Calculated properties

Q: What does r2SCAN give for Y4In5Se3 (space group C2/m)?
A: The average distance d_avg from In to the 6 nearest atoms is 3.179 Å and the average distance d_avg from Y to the 6 nearest atoms is 3.074 Å.

Task: estimate the r2SCAN result for Mn substituting for Mo in MoTa₅ (space group P3̄m1) (substitution level 1/6).
Answer: a-axis length 4.623 Å, c 5.664 Å, avg. dopant–NN distance (8 neighbors) 2.772 Å and volume change per atom -0.749 %

Q: What does r2SCAN give for a (112̄0)-oriented film of AgBaSi (thickness ≈ 11 Å, indices referred to the ordered cell, Cu substituted for the outermost Ag)?
A: The electronic DOS in a window of about ±0.2 eV centered on the Fermi energy is 0.784 states/eV per atom.

Task: estimate the PBEsol+DMFT result for trirutile O₆V₂W.
Answer: highest long-lived on-site d-electron moment in the paramagnetic (PM) phase 1.908 μB and largest instantaneous d-shell magnetic moment 2.153 μB

Task: estimate the LDA result for a neutral Y-on-Sc antisite defect in B₄ScY (space group P6/mmm) (24-atom supercell, referenced to the pure elements) (remark: doubtful: it includes the strain energy of another functional's geometry).
Answer: formation energy E_f 0.8 eV

Task: estimate the r2SCAN+D3(BJ)-ATM result for a neutral Zr-on-Hf antisite defect (site 1 of 3) in Hf₃S₆Se₂Zr (space group Pm) (24-atom supercell).
Answer: calculated widest gap in the density of states around E_F 1.045 eV and calculated gap between the highest occupied and lowest unoccupied levels 1.045 eV

Task: estimate the r2SCAN result for the neutral La vacancy in La₂P₄PtRh₃ (space group C222) (30-atom supercell).
Answer: average displacement of first-nearest-neighbor atoms away from the defect site -0.031 Å and maximum atomic displacement in the host lattice 0.270 Å

Q: What does HISS give for the (110) surface of Tl5BiTe4 (space group C2/m) (8.8 Å film)?
A: The calculated bandgap is 1.5 eV.

Task: estimate the AM05 result for In substituting for Mg in Ge₄Ir₃La₂Mg (space group P4̄m2) (substitution level 1/4) (remark: doubtful: it includes the strain energy of another functional's geometry).
Answer: ΔE_sub 0.4 eV

Task: estimate the r2SCAN result for AsBBaIr₂ (space group I4mm).
Answer: electronic DOS in a window of about ±0.4 eV centered on the Fermi energy 0.311 states/eV per atom

Q: What does rev-vdW-DF2 give for A15 Nb₃Rh?
A: The electronic DOS in a window of about ±0.4 eV centered on the Fermi energy is 0.934 states/eV per atom.

Q: What does SevenNet-0+D3(BJ) (machine-learned potential) give for P substituting for Se (6-fold site) in Bi₈Se₃ (space group C2/m) (substitution level 1/9) (remark: doubtful)?
A: The ΔE_sub is 0.9 eV.

Task: estimate the PET-OMAD-S (machine-learned potential) result for N substituting for C in C₂PSV₄ (space group P6̄m2) (substitution level 1/8).
Answer: ΔE_sub -1.1 eV

Task: estimate the HSEsol result for CrPd₅Te (space group P4/mmm) (remark: not the ground state).
Answer: maximum spin magnetic moment on a single atom 3.597 μB

Task: estimate the HSE06 result for the CoHfIrSc(110) surface (space group F4̄3m) (9.0 Å thin film).
Answer: work function 4.1 eV

Task: estimate the r2SCAN result for Rb2NiBr5 (space group I4mm).
Answer: maximum spin magnetic moment on a single atom 0.918 μB

Q: What does LDA give for the AlCoRhZn(110) surface (space group F4̄3m) (6.2 Å thin film) (remark: doubtful: it includes the strain energy of another functional's geometry)?
A: The surface energy per unit area is 2.6 J/m^2.

Q: What does PBEsol give for Mo substituting for Mn (next to 4 Co and 4 Mn) in CoMn₂Sn (space group F4̄3m) (substitution level 1/16) (remark: doubtful: the cells may be in different spin or electronic states, so their differences needn't come from the stated change)?
A: The a-axis length is 5.939 Å, the avg. dopant–NN distance (8 neighbors) is 2.592 Å and the volume change per atom is 1.114 %.

Q: What does PBEsol give for a neutral Mg vacancy (next to 1 Se and 3 Te) in Mg2Cd2SeTe3 (space group C2) (32-atom cell, from the pure elements) (remark: doubtful)?
A: The formation energy E_f is 3.8 eV.

Task: estimate the HSE06 result for the AsCsH(010) surface (space group C2/m) (11.3 Å thin film).
Answer: calculated bandgap 0.9 eV

Q: What does r2SCAN+SOC give for MgMo2Si2 (space group P4/mbm)?
A: The formation energy per atom is -0.3 eV/atom.

Q: What does r2SCAN give for a (11-20) film of WTi2VC4 (about 8 Å thick, with Hf for the outermost Ti)?
A: The calculated bandgap is 0.0 eV.

Task: estimate the r2SCAN+rVV10 result for a neutral Al-on-Ni antisite (next to 8 Al, 5 Ni and 1 Ru) in Ru2CoNi3Al6 (space group P4mm) (48-atom cell).
Answer: electronic DOS in a window of about ±0.4 eV centered on the Fermi energy 0.403 states/eV per atom

Q: What does r2SCAN give for CuHf₃Te₂Ti₃ (space group P6̄2m)?
A: The formation energy per atom is -0.4 eV/atom.

Task: estimate the PBEsol result for the (100) surface of CaRh2Ge2 (space group I4/mmm) (6.2 Å film).
Answer: work function 4.3 eV

Task: estimate the r2SCAN result for Te substituting for Ge in scheelite-type GeO₄Zr (substitution level 1/4).
Answer: c 10.57 Å, avg. dopant–NN distance (4 neighbors) 2.019 Å and volume change per atom 4.465 %

Task: estimate the PET-OMat-S+D3(BJ) (machine-learned potential) result for a 2D form of BiI₂S₂Sb (space group Pmn2₁) (layer number N = 1).
Answer: cleaving energy 0.4 J/m^2

Q: What does r2SCAN+SOC give for CuGe (space group P63/mmc)?
A: The electronic DOS in a window of about ±0.4 eV centered on the Fermi energy is 0.312 states/eV per atom.

Experiment gives bulk LaBr3 (P63/m) a band gap of 5.9 eV.
Q: What does HSE06 give for the (0001) surface of hexagonal LaBr3 (space group P63/m) (15.6 Å film)?
A: The calculated E_g (direct) is 4.638 eV.

Task: estimate the r2SCAN result for the ClN₂Sr₂(010) surface (space group C2/c) (4.1 Å thin film).
Answer: electronic DOS in a window of about ±0.2 eV centered on the Fermi energy 0.435 states/eV per atom

Q: What does LDA give for the neutral N vacancy (site 1 of 6) in HfN₆Nb₃V₂ (space group P3m1) (48-atom supercell, referenced to the pure elements) (remark: doubtful: it includes the strain energy of another functional's geometry)?
A: The formation energy E_f is 2.9 eV.

Task: estimate the HSE06 result for CrIr (space group P6̄m2).
Answer: calculated bandgap 0.0 eV